Computed values

formula & symmetry & case & functional & remark & result & expt. \\
\hline
orthorhombic ordered Ga$_{0.2}$Al$_{0.8}$P(100) & Imm2, orthorhombic & film thickness 7.8 Å & PBE+D3(BJ) & doubtful: it includes the strain energy of another functional's geometry & specific surface energy 1.16 J m⁻² & - \\
rhombohedral AlBP$_{2}$(11$\bar{2}$0) & R3m, rhombohedral & film thickness 3.5 Å & PBE & - & EA 4.11 eV & - \\
monoclinic GaSb$_{3}$Se$_{4}$Te$_{2}$ & Cm, monoclinic & - & rev-vdW-DF2 & - & volume 27.8 Å³ per atom & - \\
tetragonal CMo$_{2}$NTi$_{2}$ & I$\bar{4}$m2, tetragonal & - & r²SCAN & - & volume 12.6 Å³ per atom & - \\
HfTi4N5 & Immm & - & r2SCAN+rVV10 & doubtful: it includes the strain energy of another functional's geometry & E$_{form}$ -2.03 eV/atom & - \\
In4GaP5 & Imm2 & (100) surface, 4.1 Å film & PBE & - & IP 5.27 eV & - \\
orthorhombic MoN$_{4}$NbZr$_{2}$ & Pmm2, orthorhombic & neutral hydrogen interstitial defect (H$_{\mathrm{i}}$), 32-atom supercell, referenced to the pure elements & PBE & doubtful: it includes the strain energy of another functional's geometry & energy of formation 0.85 eV & - \\
tetragonal N$_{3}$Ta$_{2}$Ti(001) & I4/mmm, tetragonal & film thickness 13.0 Å & PBEsol & - & specific surface energy 1.25 J m⁻² & - \\
monoclinic ordered Sb$_{2}$S$_{1.5}$Te$_{1.5}$ & Cm, monoclinic & - & HSE06 & doubtful: the step to a band edge, which was taken from another method's bands, may not hold here & calculated minimum direct band gap 0.175 eV & - \\
InN & - & neutral indium vacancy (V$_{\mathrm{In}}$), 36-atom simulation cell, N-rich chemical potentials & PET-OMat-S (machine-learned potential) & - & energy of formation 6.14 eV & - \\
rhombohedral As$_{3}$P & R$\bar{3}$m, rhombohedral & bismuth-for-phosphorus substitution (Bi$_{\mathrm{P}}$), site fraction 1/8 & PBEsol & - & lattice parameter a 7.495 Å; c-axis length 10.12 Å; average distance from the dopant site to its 3 nearest neighbors 2.753 Å; relative variation of the volume per atom 2.888 % & - \\
YAuPb & F-43m & neutral Au vacancy, 24-atom cell, from the pure elements & PBE & - & energy of formation 1.51 eV & - \\
cubic ordered AlAs$_{0.75}$P$_{0.25}$ & P$\bar{4}$3m, cubic & - & PBE+D3(BJ) & - & E$_{form}$ -0.45 eV/atom & - \\
BAlN2 & Pmn21 & (010) surface, 15.1 Å film & r²SCAN & doubtful: the gap is so narrow that the bands may be crossed or inverted & calculated E$_{gap}$ 0.14 eV & - \\
orthorhombic CoNiSi$_{4}$ & Pmmn, orthorhombic & neutral nickel vacancy (V$_{\mathrm{Ni}}$), 24-atom supercell, referenced to the pure elements & PBE & - & energy of formation 2.40 eV & - \\
tetragonal Ge$_{2}$Pd$_{2}$Sr & I4/mmm, tetragonal & neutral hydrogen interstitial defect (H$_{\mathrm{i}}$), cell size N$_{atoms}$ = 25 & LAK & - & electronic density of states near the Fermi level (within about 0.4 eV) 0.483 states/eV per atom & - \\
trigonal MgS$_{3}$Zn$_{2}$ & P3m1, trigonal & neutral sulfur self-interstitial (S$_{\mathrm{i}}$), cell size N$_{atoms}$ = 24 & PBEsol & - & largest atomic shift in the host crystal 0.936 Å & - \\
vacancy-ordered double perovskite Cl$_{6}$Rb$_{2}$Sn & - & - & PBE & - & calculated E$_{gap}$ 2.51 eV & optical gap 4.42 eV (powder, diffuse reflectance) \\
thortveitite-type O$_{7}$Si$_{2}$Y$_{2}$ & - & neutral yttrium vacancy (V$_{\mathrm{Y}}$), 33-atom supercell, referenced to the pure elements & r2SCAN+D3(BJ)-ATM & - & energy of formation 16.22 eV & - \\
tetragonal FeS & P4/nmm, tetragonal & isolated sheet, layer count 5 & PBE+D3(BJ) & doubtful & electronic density of states near the Fermi level (within about 0.2 eV) 0.533 states/eV per atom & - \\
cubic STh(110) & Fm$\bar{3}$m, cubic & film thickness 10.0 Å & r²SCAN & - & mean nearest-neighbour distance 2.830 Å; slab thickness between the outermost nuclei 8.315 Å; shortest interatomic distance d$_{min}$ 2.779 Å & - \\
orthorhombic Fe$_{3}$Ni(010) & Cmmm, orthorhombic & film thickness 3.9 Å & PBEsol & doubtful & electronic density of states near the Fermi level (within about 0.2 eV) 1.179 states/eV per atom; spin polarization P close to the Fermi level -65.44 % & - \\
AsIn & - & neutral arsenic vacancy (V$_{\mathrm{As}}$), 32-atom simulation cell, As-rich chemical potentials & PET-OMat-S (machine-learned potential) & - & energy of formation 2.18 eV & - \\
trigonal AlAs$_{3}$GaIn(11$\bar{2}$0) & P3m1, trigonal & film thickness 8.3 Å & HSE06@PBE & - & IP 5.47 eV & - \\
VNbS4 & Cmmm & (010) surface, 8.3 Å film & PBEsol & - & specific surface energy 0.38 J m⁻² & - \\
monoclinic ordered Si$_{0.5}$Ge$_{0.5}$ & C2/m, monoclinic & neutral silicon-on-germanium antisite defect (Si$_{\mathrm{Ge}}$), -1% equibiaxial strain in (11$\bar{2}$0) ∥ cubic {110}, supercell size: 36 atoms & PBEsol & - & mean radial shift ⟨Δr⟩ of the defect's first neighbours (negative if inward) -0.038 Å; largest atomic shift in the host crystal 0.040 Å & - \\
orthorhombic ordered Zr$_{0.5}$Ti$_{0.5}$O$_{2}$ & Pmc2$_{1}$, orthorhombic & neutral titanium self-interstitial (Ti$_{\mathrm{i}}$), cell size N$_{atoms}$ = 24 & r²SCAN & - & cell spin magnetic moment 2 μ_B; largest local magnetic moment (spin contribution) 0.688 μ_B & - \\
rhombohedral NTe$_{2}$TiZr & R3m, rhombohedral & - & PBE+D3(BJ) & - & lattice parameter a 3.365 Å; c-axis length 29.54 Å; ρ 7.022 g cm⁻³; mean nearest-neighbour distance 2.474 Å; mean layer spacing 9.847 Å & - \\
rhombohedral C$_{2}$Zr$_{3}$ & R$\bar{3}$c, rhombohedral & - & LDA & doubtful: it includes the strain energy of another functional's geometry & E$_{form}$ -0.69 eV/atom & - \\
cubic GaS$_{8}$V$_{4}$ & F$\bar{4}$3m, cubic & - & PBE & - & electronic density of states near the Fermi level (within about 0.4 eV) 0.401 states/eV per atom; spin polarization P close to the Fermi level -28.69 %; largest local magnetic moment (spin contribution) 1.167 μ_B & GaS8V4 (rhombohedral lacunar spinel, R3m): ordered moment 0.22 μB (for V, 1.5 K, powder neutron diffraction) \\
SnGe3 & C2/m & (001) surface, 7.2 Å film, hydrogen-capped & r²SCAN & doubtful: it includes the strain energy of another functional's geometry & surface energy referenced to the bulk and molecular H$_{2}$ 0.684 J m⁻² & - \\
CInNb$_{2}$ MAX phase & - & tungsten-for-niobium substitution (W$_{\mathrm{Nb}}$), site fraction 1/16 & r²SCAN & - & electronic density of states near the Fermi level (within about 0.4 eV) 0.430 states/eV per atom & - \\